Calculated properties

With r²SCAN, we obtain for LaMgGa in No. 189 an average volume per atom of 25.6 Å³ per atom. Experiment gives it a volume of 25.56 Å³/atom (diffraction).
With HSE06, we obtain for Bi2MgTiO6 in P21/c a theoretical lowest direct bandgap of 3.59 eV.
Calculations on Rb2PtBr4 in No. 123 with r2SCAN+rVV10 yield a shear elastic modulus of 8 GPa and a modulus of elasticity in tension of 20 GPa.
Calculations on Zr4I5Br3 in Cm with HSEsol yield a theoretical energy band gap of 0.88 eV.
Calculations on CsCrF3 in No. 140 with PBE yield a mass per unit volume of 4.38 g/cm3, a formation energy with respect to competing phases of 126 meV per atom and a cohesive energy (E_coh) of 4.14 eV per atom.
Calculations on Nb4FeSi in No. 124 with r²SCAN yield a mass per unit volume of 7.79 g/cm3, a formation energy with respect to competing phases of 79 meV per atom, a cohesive energy (E_coh) of 6.10 eV per atom and an electronic density of states at the Fermi level N(E_F) of 0.91 per eV per atom.
Calculations on Cs2KCl3 in No. 63 with r2SCAN+rVV10 yield a mass per unit volume of 3.32 g/cm3, a formation energy with respect to competing phases of 39 meV per atom and a cohesive energy (E_coh) of 3.35 eV per atom.
Calculations on RbCN in No. 160 with r²SCAN yield a net magnetic moment μ of 0.00 μB per atom.
With r²SCAN, we obtain for LuPd2Bi in No. 225 a mass per unit volume of 12.51 g/cm3, a formation energy with respect to competing phases of 108 meV per atom, a cohesive energy (E_coh) of 4.43 eV per atom and an electronic density of states at the Fermi level N(E_F) of 0.23 per eV per atom.
Calculations on Mg2PtAu3 in P4/mmm with r²SCAN yield a formation enthalpy of -0.51 eV per atom.
With PBEsol, we obtain for beta-tin Ge a net magnetic moment μ of 0.00 μB per atom.
Calculations on PbMnF6 in No. 166 with r²SCAN yield a theoretical energy band gap of 3.06 eV.
Calculations on CsAgSe2 in No. 129 with the learned potential PET-MAD, at its own relaxed structure and not DFT's yield a MLIP-relaxed volume of 29.82 Å³ per atom, a MLFF-predicted E_form after MLFF relaxation of -0.606 eV per atom and a formation energy with respect to competing phases, with relaxations and energies from the same ML interatomic potential of 94 meV per atom.
With r2SCAN+rVV10, we obtain for RbTlTe in No. 62 a formation enthalpy of -0.80 eV per atom.
Calculations on UFeGa in No. 189 with r²SCAN (remark: the crystal is unstable) yield an exothermicity of the reaction with ice of 3.87 eV per molecule.
Calculations on Mg4Ti4B6O5 in No. 166 with PBE yield a bulk modulus B of 199 GPa.
With r²SCAN, we obtain for Cs5InSn3 in P21/m a mass per unit volume of 4.08 g/cm3, a formation energy with respect to competing phases of 31 meV per atom and a cohesive energy (E_coh) of 2.04 eV per atom.
Calculations on Bi2Sn2Se2S3 in P-3m1 (orbitals: Bi S Se Sn) with r2SCAN+rVV10 yield a theoretical isolated monolayer bandgap of 0.53 eV.
With PBE, we obtain for Tm4Nb2O11 in No. 2 an average volume per atom of 12.8 Å³ per atom.
With r2SCAN+rVV10, we obtain for CsLuCuSe3 in No. 63 a theoretical energy band gap of 0.00 eV.
With r²SCAN, we obtain for RbYMgF6 in No. 216 a formation enthalpy of -3.90 eV per atom.
Calculations on Th7Al13 in No. 174 with r²SCAN yield a net magnetic moment μ of 0.00 μB per atom.
With r2SCAN+U, we obtain for Co4Fe5Ge3O16 in No. 6 a theoretical lowest direct bandgap of 0.80 eV.
With r²SCAN, we obtain for GdAsSe in P4/nmm a mass per unit volume of 7.56 g/cm3, a formation energy with respect to competing phases of 19 meV per atom, a cohesive energy (E_coh) of 4.76 eV per atom and an electronic density of states at the Fermi level N(E_F) of 0.08 per eV per atom.